LaCo2Ga2 (I4/mmm)
functional: MACE-MPA-0 (machine-learned potential)
modulus of rigidity (Hill average): 33.59 GPa
Young's modulus (Voigt–Reuss–Hill average): 89.01 GPa
elastic modulus C11: 130.7 GPa
elastic modulus C12: 53.62 GPa
elastic modulus C13: 67.66 GPa
elastic modulus C33: 124.6 GPa

ZnPt2Sc (Fmmm)
functional: GGA-PBEsol
remark: doubtful: it relaxed to a cell whose proportions differ from the given one's by over 8%
density of states within about 0.4 eV of the Fermi energy: 0.304 states/eV per atom

Ir2RhTa (P4/mmm)
functional: r²SCAN
formation energy per atom: -0.72 eV atom⁻¹

MgScCo4 (F-43m)
functional: PET-OMat-S (machine-learned potential)
νH: 0.341
longitudinal sound speed in the polycrystalline material: 5.324 km/s
transverse elastic wave velocity in the polycrystal: 2.619 km/s
θD^el: 367.9 K

HgS (mercury sulfide) (Fm-3m), keeping the PbS lattice
functional: r²SCAN+rVV10
density of states within about 0.2 eV of the Fermi energy: 0.591 states/eV per atom
mean Fermi speed: 4.021 10⁵ m/s

InTaO4 (C2/m)
functional: r²SCAN+D3(BJ)
lowest zone-centre optic mode frequency (negative when imaginary): 69.09 cm^-1
orientationally averaged electronic relative permittivity εr,∞: 3.915
direction-averaged n(0): 1.979

Pt3Rh (P4/mmm)
functional: r²SCAN+SOC
average volume per atom: 14.9 Å^3/atom

ordered Hf0.5Ti0.5B2 (P6/mmm), (1,1) superlattice
functional: LDA
calculated electronic band gap: 0.00 eV

MgNbIrZn (F-43m)
functional: r²SCAN
remark: without LO-TO splitting
highest optical phonon frequency at Γ: 307 cm^-1

Ga3P2Sb (P-4m2), on the lattice of Al3P2Sb
functional: r²SCAN
remark: without LO-TO splitting
highest optical phonon frequency at Γ: 357 cm^-1
experimental value: Ga3P2Sb (alloy, F-43m): highest zone-centre phonon 335 cm⁻¹ (film, Raman scattering)

Pb2Sn2SeTe3 (R3m)
functional: rev-vdW-DF2
formation energy per atom: -0.40 eV atom⁻¹

GaHgCdCsSe4 (C2)
functional: r²SCAN
average volume per atom: 32.0 Å^3/atom

SrCaO4 (C2)
functional: r²SCAN
average volume per atom: 13.8 Å^3/atom

r-boron nitride (R3m), (0001)-plane biaxial strain: +0.75%
functional: PBEsol on HSE06 bands+SOC
mobility of electrons along the normal to the strained plane at room temperature: 172.5 cm²/(V s)
hole mobility μh at room temperature (averaged over directions): 137.6 cm²/(V s)
mean in-plane hole mobility at room temperature (plane of strain): 192.5 cm²/(V s)
hole drift mobility perpendicular to the plane of strain (T = 300 K): 27.77 cm²/(V s)
experimental value: BN (cubic, F-43m): hole mobility 500 cm²/(V s) (5e+18 carriers per cm³, Hall mobility, p-type); unstrained BN (cubic, F-43m): electron mobility 200 cm²/(V s) (300 K)

Zn4CoMn (P4/mmm)
functional: GGA-PBEsol
lowest zone-centre optic mode frequency (negative when imaginary): 89.32 cm^-1

GeSi5 (I-4m2), uniaxial ε_[110] = -3%, ε⊥ = 0
functional: r²SCAN
average distance from each atom to its closest neighbor: 2.341 Å
minimum first-shell distance around Ge: 2.367 Å
d_max from Ge to its first coordination shell: 2.367 Å